[PBEsol] ordered GeS0.2Se0.4Te0.4 in I4mm, #107 (remark: without LO-TO splitting): highest-frequency Γ mode without LO–TO splitting = 249 cm⁻¹
[PBEsol] MgCaSeS in Amm2, #38, ε_[010] = -2.4%, uniaxial (remark: without LO-TO splitting): highest-frequency Γ mode without LO–TO splitting = 352 cm⁻¹
[r²SCAN+D3(BJ)] 1T-VS2 in P-3m1, +1.12% shear strain between [11-20] and [0001] (remark: without LO-TO splitting): highest-frequency Γ mode without LO–TO splitting = 397 cm⁻¹ [measured: unstrained VS2 (P-3m1): highest zone-centre phonon 390 cm⁻¹ (powder, 5 K, far-infrared absorption in a CsI pellet)]
[rigid-ion Morse (force field)] CaAl2O4 in P21/m, -1.6% biaxial strain in the (001) plane (remark: without LO-TO splitting): highest-frequency Γ mode without LO–TO splitting = 872 cm⁻¹
[PET-OMAD-S (machine-learned potential)] TlRbO2 in R-3m, #166 (remark: without LO-TO splitting): highest-frequency Γ mode without LO–TO splitting = 409 cm⁻¹
[LDA] Cd2BaS3 in Immm, #71, in the BaSr2S3 lattice (remark: without LO-TO splitting): highest-frequency Γ mode without LO–TO splitting = 239 cm⁻¹
[PBEsol] zinc metagermanate in R-3c, #167 (remark: without LO-TO splitting): highest-frequency Γ mode without LO–TO splitting = 754 cm⁻¹
[PBEsol] RbBrF2 in R-3m, #166, biaxially strained by -1.5% in the (0001) plane (remark: without LO-TO splitting): highest-frequency Γ mode without LO–TO splitting = 458 cm⁻¹
[PBEsol] InTeS in Cmcm, #63, 4.5 GPa (remark: doubtful: the k-mesh, or the interpolation on it, may be too coarse; without LO-TO splitting): highest-frequency Γ mode without LO–TO splitting = 263 cm⁻¹
[HSE06] Al3N2As in I-4m2 (remark: without LO-TO splitting): highest-frequency Γ mode without LO–TO splitting = 651 cm⁻¹
[PET-OMAD-S (machine-learned potential)] Al3WHf2 in R-3m, #166, ε_[0001] = +3%, uniaxial (remark: without LO-TO splitting): highest-frequency Γ mode without LO–TO splitting = 489 cm⁻¹
[PBEsol] PtCoO2 in R-3m, +3% biaxial strain in the (10-10) plane (remark: without LO-TO splitting): highest-frequency Γ mode without LO–TO splitting = 650 cm⁻¹ [measured: unstrained PtCoO2 (delafossite, R-3m): highest zone-centre phonon 728 cm⁻¹ (A1g, highest of Raman-active modes only, Raman scattering)]
[PET-MAD-S 1.6 (machine-learned potential)] SnAg2MgSe4 in P-42m, #111, ε_[001] = -1.5%, uniaxial (remark: without LO-TO splitting): highest-frequency Γ mode without LO–TO splitting = 289 cm⁻¹
[ωB97X] AgAlTe2 in P-4m2 (remark: without LO-TO splitting): highest-frequency Γ mode without LO–TO splitting = 357 cm⁻¹
[LDA] PbTa2 in I4/mmm, #139 (remark: without LO-TO splitting): highest-frequency Γ mode without LO–TO splitting = 166 cm⁻¹
[PBEsol] barium trisulfide in P-421m, #113 (remark: without LO-TO splitting): highest-frequency Γ mode without LO–TO splitting = 458 cm⁻¹